DFT results

| Crystal | Symmetry | System | Method | Formation energy from the elements [eV/atom] | experimental value |
|---|---|---|---|---|---|
| Np3Ir2Ga9 | I4/mmm | - | r2SCAN | -0.50 | - |
| orthorhombic Co2C | - | - | PBE | 0.20 | formation enthalpy 16.8 kJ/mol, or 0.058 eV/atom (298 K) |
| V5O6 | P-1 | - | r2SCAN+U | -2.31 | - |
| Cu3O2 | I-42d | - | r2SCAN | -0.42 | - |
| Bi2Ge2Te5 | P3m1 | - | r2SCAN+D4 | -0.15 | Bi2Ge2Te5 (P-3m1): formation enthalpy -210 kJ/mol (powder, 298 K, EMF of concentration cells) |
| CsV3O8 | Cm | spin polarisation off | r2SCAN | -2.49 | - |
| CaLuRu4Ge4 | P4/mmm | - | r2SCAN | -0.59 | - |
| Zr2TaNbB4 | Pmm2 | - | r2SCAN | -0.78 | - |
| MnVO3 | Cc | - | r2SCAN+rVV10 | -2.41 | - |
| Li2SrMgF6 | R-3 | - | HSE06 | -3.52 | - |
| MnFeSi | P-62m | - | r2SCAN | -0.34 | - |
| ZrFeAs | Pnma | - | r2SCAN | -0.77 | - |